We ran DFT-PBE on Cs2SnBr3I3 [Fmm2, No. 42] (+1.5% biaxial strain in the (001) plane) and found that its E_strain is 0.537 meV/atom and its mean in-plane stress σ∥ (positive = tensile) is 0.140 GPa.

When Ti8Si5Ge3 [Pm, No. 6] (+3% uniaxial strain along [010], other dimensions held) is calculated with DFT-PBEsol, the density of states within about 0.4 eV of the Fermi energy is 0.714 states/eV per atom, the E_strain is 8.978 meV/atom and the applied uniaxial stress (σ > 0 for tension) is 5.988 GPa.

We ran HSEsol on a sheet of AgBiPCl and found that its theoretical Eg is 1.02 eV.

When ZrTi3O8 [P1, No. 1] (-0.5% biaxial strain in the (001) plane) is calculated with DFT-PBE (remark: doubtful), the directionally averaged hole effective mass (harmonic mean) is 2.857 m_0.

We ran DFT-PBEsol on Sn4SSe2Te [Pmmm] (on the lattice of Pb4SSe2Te) and found that its average nearest-neighbor distance ⟨dNN⟩ is 3.014 Å and its Sn-site bond length averaged over the 6 nearest neighbours is 3.072 Å.

When Mo4SeTe7 [Pm, No. 6] is calculated with GLLB-SC (remark: doubtful), the average electron effective mass is 0.53 m_0.

We ran DFT-PBEsol on BiPb2TaO6 [Pmm2] and found that its formation enthalpy is -1.71 eV atom⁻¹.

We ran rev-vdW-DF2 on MgSn3S4 [Pmm2] (at 4.5 GPa) (remark: doubtful) and found that its density of states within about 0.2 eV of the Fermi energy is 0.019 states/eV per atom.

Experimentally, unstrained Al2O3 (corundum, R-3c) has a highest zone-centre phonon of 751 cm⁻¹ (ceramic, Raman backscattering). We ran PET-OMAD-S+D3(BJ) (machine-learned potential) on theta-Al2O3 (+2% biaxial strain in the (001) plane) (remark: without LO-TO splitting) and found that its top zone-centre optical mode is 817 1/cm.

When rhombohedral Bi [R-3m] is calculated with PBE+D3(BJ) (remark: doubtful: the k-mesh, or the interpolation on it, may be too coarse), the density of states within about 0.2 eV of the Fermi energy is 0.055 states/eV per atom.

We ran PBE+U on LiNbV2O8 [Pmmn, No. 59] and found that its lattice parameter along the a axis is 3.677 Å, its b is 8.413 Å and its length of lattice vector c is 9.775 Å.

We ran DFT-PBE on Ag2CuSn [P3m1, No. 156] (at 5 GPa) (remark: doubtful) and found that its average vF is 9.829 10⁵ m/s.

We ran MACE-MPA-0+D3(BJ) (machine-learned potential) on K2LaAlTe4 [C2/m, No. 12] and found that its G_VRH is 16.64 GPa, its modulus of elasticity (Hill average) is 42.28 GPa, its ν_VRH is 0.270, its polycrystalline longitudinal sound velocity is 3.360 km s⁻¹, its transverse wave speed cT in a polycrystalline solid is 1.885 km s⁻¹ and its ΘD (elastic) is 193.9 K.

When LaPb2TaO6 [C2/m, No. 12] is calculated with LAK, the average electron effective mass is 0.39 m_0.

We ran PW91 on PtPdNi2Si4 [Pm] (+2% biaxial strain in the (010) plane, other dimensions held) and found that its theoretical Eg is 0.00 eV.

When TiSi [Cmmm] is calculated with DFT-PBEsol, the density of states within about 0.2 eV of the Fermi energy is 0.541 states/eV per atom.